First-principles data

tetragonal Al5AgSe8 in P-42m
functional: HSE06
computed band gap Eg: 2.23 eV

rhombohedral Y3Gd2P4 in R-3m
functional: r2SCAN
volume: 25.1 A^3/atom

chalcopyrite lithium indium ditelluride
functional: PBE
computed band gap Eg: 1.40 eV
experimental value: band gap 1.46 eV (chalcopyrite)

metacinnabar (mercuric sulfide)
functional: HSE06
computed band gap Eg: 0.39 eV
experimental value: HgS (F-43m): optical gap 0.54 eV (film, absorption edge from transmission and reflection)

tetragonal CrZnRb2F6 in P4/mmm
functional: HSE06
computed direct band gap: 3.70 eV
mass per unit volume: 4.52 g/cm^3

rhombohedral Gd2CaB6C3 in R-3m
functional: r2SCAN
volume: 11.7 A^3/atom

orthorhombic AuCoSe2Br4 in Fdd2
functional: r²SCAN+rVV10
E_form: -0.27 eV per atom

tetragonal MgSrPH in P4/nmm
functional: r2SCAN
E_form: -0.95 eV per atom

triclinic U2Y5O12 in P1
functional: r²SCAN+U
volume: 14.3 A^3/atom

ScCoGa5 in P4/mmm
functional: r2SCAN
shear modulus of elasticity: 59.8 GPa
Young's modulus E: 151 GPa

cubic Al3Co8Fe5 in Pm-3m
functional: r2SCAN
magnetization M: 1.56 μB per atom

CsTi2ICl4 in C2/m
functional: r²SCAN+U+rVV10
mass per unit volume: 3.42 g/cm^3

cubic plutonium dodecaboride in Fm-3m
functional: r2SCAN
magnetization M: 0.35 μB per atom

orthorhombic CdNa2O2 in Pnc2
functional: r2SCAN
mass per unit volume: 4.44 g/cm^3
energy above the convex hull of competing phases: 6 meV atom⁻¹

tetragonal Ni3Zn4O8 in I4/mmm
functional: r²SCAN+U
magnetization M: 0.00 μB per atom

cubic InVRu2 in Fm-3m
functional: r2SCAN
magnetization M: 0.00 μB per atom

stannite-type InMn2CuSe4 in I-42m
functional: r2SCAN
E_form: -0.74 eV per atom

tetragonal dirubidium manganese tetrachloride in I4/mmm
functional: r²SCAN+U fit to orders
magnon band width W_mag (fit to spin configurations): 11 meV
Curie–Weiss temperature ΘCW from exchange parameters fitted to magnetic orderings: -119 K
magnon velocity vm by energy-mapping analysis: 6.1 km/s
molecular-field Néel point (fit to ordered spin states): 110 K

cubic Cu2Mg2Sm3La5 in F-43m
functional: r2SCAN
remark: 4f moments left out; the magnetic order is undecided
magnetization M: 0.06 μB per atom

MoB3 in R-3m
functional: r2SCAN
E_form: -0.34 eV per atom

HfMn6Ge6 in P6/mmm
functional: r2SCAN
volume: 14.0 A^3/atom

rhombohedral barium silicofluoride in R-3m
functional: PBE
mass per unit volume: 4.23 g/cm^3
energy above the convex hull of competing phases: -90 meV atom⁻¹
energy of cohesion: 5.19 eV per atom
experimental value: density 4.29 g/cm³ (294 K)

triclinic CoNa4O4 in P-1
functional: r2SCAN
mass per unit volume: 2.94 g/cm^3
energy above the convex hull of competing phases: -75 meV atom⁻¹
energy of cohesion: 3.79 eV per atom
experimental value: density 2.87 g/cm³ (triclinic, directly measured, not X-ray density)

hexagonal Ru4W3B3 in P63mc
functional: r2SCAN
shear modulus of elasticity: 113.6 GPa
Young's modulus E: 306 GPa